crystal	space group	system	theory	remark	result	lab value
rhombohedral zinc indium sulfide	-	-	MACE-MPA-0+D3(BJ) (machine-learned potential)	-	enthalpy of formation -0.67 eV atom⁻¹	-
Zn2HfSnO6	R3	Ga replacing Zn (site 1 of 2), 1 of 8 replaced	BLYP	doubtful: it includes the strain energy of another functional's geometry	substitution energy 1.07 eV	-
lithium gallium selenide (LiGaSe2)	R3m	(11-20)-oriented surface, 10.1-Å-thick slab	MS2	-	ionisation energy 5.86 eV	-
indium (In)	I4/mmm	(110)-oriented surface, 17.1-Å-thick slab	DFT (PBE)	-	surface energy σ 0.34 J/m2	In (I4/mmm): mean surface energy 0.674 J/m² (high temperature, near melting point)
hexagonal lanthanum bromide	-	-	HSE06@PBE	-	computed energy band gap 5.53 eV	optical gap 5.4 eV (10 K, synchrotron luminescence excitation spectra)
Na4ZnHg3As4	I-42m	-	DFT (PBEsol)	-	enthalpy of formation -0.24 eV atom⁻¹	-
ordered InP0.8As0.2	Cm	neutral P monovacancy (site 4 of 4), 30 atoms per supercell	PBE+D3	doubtful	total spin magnetic moment of the cell 0.007 μB; maximum site-projected spin moment 0.001 μB	-
HfNiGeSi	P21/m	(010) surface, 7.3 Å film	DFT (PBEsol)	-	surface energy σ 1.88 J/m2	-
face-centered cubic nickel	-	-	DFT (r2SCAN)	-	single-crystal elastic constant C44 147.0 GPa; maximum site-projected spin moment 0.816 μB; νH 0.285; polycrystalline longitudinal elastic wave velocity vl 6.283 km/s; aggregate shear-wave velocity VS 3.443 km/s; ΘD (elastic) 521.5 K	C44 124.2 GPa (single crystal, 298 K), ordered moment 0.62 μB (for Ni, neutron scattering), Poisson's ratio 0.3 (annealed), longitudinal speed of sound 5700 m/s (293 K), transverse speed of sound 2929 m/s (293 K, unmagnetised, soft), Debye temperature 375 K (fcc)
TaNbC2	P-6m2	-	DFT (PBEsol)	-	DOS near EF (about ±0.2 eV) 0.840 states/eV per atom; average electron speed at the Fermi level 3.304 10⁵ m/s	-
delta1-molybdenum mononitride	-	(11-20)-oriented surface, 10.1-Å-thick slab	DFT (PBE)	-	surface energy σ 1.85 J/m2	-
La7RuPdTe2	Cm	Cl replacing Te (7-fold site), 25% Cl substitution	DFT-LDA	-	DOS near EF (about ±0.4 eV) 1.050 states/eV per atom	-
Y2NP	R-3m	Ba replacing Y, 1 of 14 replaced	DFT (PBEsol)	-	cell parameter a 3.692 angstrom; unit-cell edge length c 18.75 angstrom; ⟨dNN⟩ (dopant site, 6-fold coordination) 2.848 angstrom; change in cell volume per atom 3.519 %	-
Fe2Ni3	-	(001) film, approx. thickness: 13 Å, orientation: {110} (parent cubic basis), substitution: Co for outermost Ni	AM05	-	DOS near EF (about ±0.2 eV) 1.032 states/eV per atom; near-EF spin polarization -68.13 %; maximum site-projected spin moment 2.719 μB	-
Zr2Ni	I4/mcm	(101)-oriented surface, 4.0-Å-thick slab	DFT (r2SCAN)	-	work function Φ 3.55 eV	-
ordered Hg0.5Zn0.5S	R3m	(11-20)-oriented surface, 4.0-Å-thick slab	PBE+D3(BJ)	-	E_vac − E_CBM 4.11 eV	-
cubic indium nitride	-	(110)-oriented surface, 3.6-Å-thick slab	DFT-LDA	-	E_vac − E_CBM 4.72 eV	InN (P63mc): electron affinity 5.8 eV
CoNiB	Ima2	(010)-oriented surface, 9.8-Å-thick slab	DFT (r2SCAN)	doubtful: it includes the strain energy of another functional's geometry	surface energy σ 2.98 J/m2	-
RuCo2NiSi8	P2/m	-	DFT (r2SCAN)	-	DOS near EF (about ±0.4 eV) 0.308 states/eV per atom	-
In2SeS	R3m	sheet, 2 layers	SevenNet-0+D3(BJ) (machine-learned potential)	-	cleavage energy Ecl 0.29 J/m2	-
zinc-blende boron arsenide	-	(110)-oriented surface, 8.5-Å-thick slab	revPBE	doubtful: it includes the strain energy of another functional's geometry	surface energy σ 1.34 J/m2	-
zirconia (ZrO2)	P4_2/nmc	-	DFT-LDA	-	computed largest gap near EF 3.902 eV; computed gap between the highest occupied and lowest unoccupied levels 3.902 eV	band gap 5.8 eV (tetragonal)
InBP2	P-4m2	Zn replacing In, 1 of 8 replaced	PET-OMat-S (machine-learned potential)	-	substitution energy -0.80 eV	-
Hg3Zn2CdS3Se3	P31m	neutral Hg antisite on the Se site, 36-atom simulation cell, with respect to the elemental phases	r2SCAN+SOC	doubtful: it includes the strain energy of another functional's geometry	E_f 2.83 eV	-
ordered LaGa0.5Al0.5O3	R-3	Ge replacing Ga, 1 of 4 replaced	DFT (PBE)	-	computed largest gap near EF 2.850 eV; computed gap between the highest occupied and lowest unoccupied levels 0.108 eV	-
HfSi2N4	P2_1/m	-	DFT (PBEsol)	-	ρ 5.641 g/cm³; average nearest-neighbor distance 1.780 angstrom; cell parameter a 7.837 angstrom; b-axis length 3.051 angstrom; unit-cell edge length c 7.897 angstrom; lattice angle β of the conventional cell 115.0 °	-
Ti2CN	P4/mmm	Si replacing C, 1 of 8 replaced	DFT (PBEsol)	-	cell parameter a 3.039 angstrom; unit-cell edge length c 4.302 angstrom; ⟨dNN⟩ (dopant site, 6-fold coordination) 2.291 angstrom; change in cell volume per atom 3.643 %	-
In6Se5S	Cm	sheet, layer count 2	PBE+D3(BJ)	doubtful	ionisation energy 5.65 eV	-
In3Ga2AlAs6	P3m1	Sn substituting for As (site 6 of 6), 1 in 18	PET-OMAD-S (machine-learned potential)	-	substitution energy 1.53 eV	-
Al2CoCu	P4/mmm	(110) surface, 4.0 Å film	DFT (PBEsol)	-	surface energy σ 1.87 J/m2	-
ordered Ba0.5Sr0.5Zr0.5Ti0.5O3	F-43m	neutral interstitial O, 30-atom simulation cell, with respect to the elemental phases	DFT (PBEsol)	-	E_f 3.37 eV	-
Mn4CoIr3Si4	Pm	-	DFT-LDA	-	mean Co–neighbor distance (4 nearest neighbors) 2.271 angstrom; mean Ir–neighbor distance (4 nearest neighbors) 2.352 angstrom	-